Simulation summary

Calculations on cobalt orthosilicate in Pnma, no. 62 with r2SCAN+U yield an average volume per atom of 11 Å3/atom. As measured, it has a volume of 10.51 Å³/atom (55 K, diffraction).
Calculations on B6P in R-3m with vdW-DF3-opt2 yield a sound velocity, longitudinal of 13.2 km/s, a transverse sound velocity of 8.54 km/s and a Debye temperature θ_D of 1356 K. When it is measured, the Debye temperature is 1160 K (boron carbide type, from elastic constants, sound velocities).
With PBE, we obtain for A15 niobium-tin an average volume per atom of 19 Å3/atom. Experimentally, it has a volume of 18.49 Å³/atom (diffraction).
Calculations on full-Heusler Ni₂HfSn in Fm3̄m, no. 225 with r2SCAN+D4 yield an average volume per atom of 15 Å3/atom. In the lab, Ni2HfSn (Fm-3m) shows a volume of 15.19 Å³/atom (diffraction).
With MS2, we obtain for NaOsO3 in Pnma a second-order elastic constant C33 of 268 GPa, a second-order elastic constant C44 of 69.7 GPa and a second-order elastic constant C66 of 76.1 GPa.
With LDA, we obtain for C15 CePt₂ a cell length a of 7.596 Å. Experiment gives it a = 7.73 Å (polycrystal, X-ray diffraction).
Calculations on hemimorphite (Zn₄Si₂O₇(OH)₂·H₂O) with BEEF-vdW yield a rigidity modulus μ of the isotropic aggregate of 25.9 GPa, a polycrystalline elastic modulus E of 70.0 GPa, an isotropic Poisson's ratio of 0.349, a second-order elastic constant C11 of 107 GPa, a second-order elastic constant C12 of 74.8 GPa and a second-order elastic constant C13 of 49.6 GPa. Experiment gives it a shear modulus of 26.5 GPa (hemimorphite, single crystal, 298 K, Hashin-Shtrikman average from single-crystal moduli, Brillouin spectroscopy) and a Poisson's ratio of 0.345 (single crystal, Brillouin scattering).
Calculations on Re₂Al in I4/mmm, no. 139 with optB86b-vdW yield a cell length a of 2.985 Å and a unit-cell parameter c of 9.619 Å. Experiment gives it a = 2.98, c = 9.58 Å (powder).
Calculations on chalcopyrite zinc germanium phosphide in I4̄2d, no. 122 (single point on the r2SCAN geometry) with QSGW with the vertex yield a calculated E_g^dir of 2.17 eV. When ZnGeP2 (I-42d) is measured, the smallest direct gap is 2.34 eV (300 K, reflectance spectra).
Calculations on YCo₃B₂ in P6/mmm, no. 191 with revTPSS yield an average volume per atom of 11 Å3/atom. In experiments on it, the volume is 11.18 Å³/atom (diffraction).
Calculations on double perovskite cesium sodium bismuth chloride with HSEsol yield an enthalpy of formation of -1.7 eV/atom.
Calculations on cadmium chloride in R3̄m, no. 166 with RPBE (remark: it relaxed far from the starting structure) yield an enthalpy of formation of -1.1 eV/atom. Experiment gives it a formation enthalpy of -391.5 kJ/mol (C19, 298.15 K).